DFT-HSE06 gives Mg6IrPd2 in P-3m1 a cell volume per atom of 17 A^3/atom.
SCAN predicts that hexagonal SrAlSn in P-6m2 has a cell volume per atom of 29 A^3/atom.
LDA+U gives baddeleyite titanium dioxide a cell volume per atom of 10 A^3/atom. In the lab, TiO2 (P21/c) shows a volume of 8.68 Å³/atom (diffraction).
DFT-PBEsol gives tetragonal BeMg2CdTe4 in P-42m a cell volume per atom of 30 A^3/atom.
SCAN+rVV10 predicts that Cs2TlCl3 in Immm has a cell volume per atom of 38 A^3/atom.
DFT (LDA) gives hcp magnesium a cell volume per atom of 22 A^3/atom. Measurements on it find a volume of 23.79 Å³/atom (diffraction).
r2SCAN+SOC predicts that Pt2Ge2TeS in P21 (at 10 GPa) has a cell volume per atom of 18 A^3/atom.
PET-MAD-S 1.6+D3(BJ) (machine-learned potential) gives rhombohedral LaFAt2 in R3m a cell volume per atom of 32 A^3/atom.
DFT-PBEsol predicts that orthorhombic NaCuSe in Cmcm (under an applied pressure of 6 GPa) has a cell volume per atom of 18 A^3/atom. Experiment gives NaCuSe (P4/nmm) at ambient pressure a volume of 19.11 Å³/atom (diffraction).
optB86b-vdW predicts that trigonal MoVS2Se2 in P3m1 (under an applied pressure of 3 GPa) has a cell volume per atom of 18 A^3/atom.
MACE-MPA-0 (machine-learned potential) gives cubic K2PdH6 in Fm-3m a cell volume per atom of 15 A^3/atom.
DFT-r2SCAN predicts that rhombohedral PtMn in R-3m (remark: not the ground state; doubtful) has a cell volume per atom of 13 A^3/atom. Experiment gives PtMn (P4/mmm) a volume of 14.66 Å³/atom (diffraction).
DFT-PBEsol gives rhombohedral NaLuP2O6 in R3 a cell volume per atom of 14 A^3/atom.
DFT-PBEsol predicts that tetragonal RhPt in P4/nmm has a cell volume per atom of 14 A^3/atom.
DFT-PBEsol gives hexagonal Nb4ZnGaC2 in P-6m2 a cell volume per atom of 14 A^3/atom.
MACE-MPA-0+D3(BJ) (machine-learned potential) gives NaAgAl2S4 in I-4 a cell volume per atom of 21 A^3/atom.
rMS-RPBEl gives monoclinic AuAlS2 in C2/c a cell volume per atom of 19 A^3/atom.
DFT-HSE06 gives cubic osmium disilicide in Fm-3m a cell volume per atom of 15 A^3/atom.
DFT-PBEsol predicts that FrNa4Br5 in Immm has a cell volume per atom of 32 A^3/atom.
PBEsol+D3 gives tetragonal KLiMg2As2 in P4mm a cell volume per atom of 24 A^3/atom.
DFT-PBEsol gives trigonal CsGeSbI6 in P312 (under an applied pressure of 1 GPa) a cell volume per atom of 43 A^3/atom.
DFT-r2SCAN predicts that BeCd2STe2 in P63mc has a cell volume per atom of 28 A^3/atom.
SCAN predicts that cubic Pt6AuAs in Fm-3m has a cell volume per atom of 15 A^3/atom.
HISS gives rhombohedral Hg3ZnSTe3 in R3m a cell volume per atom of 31 A^3/atom.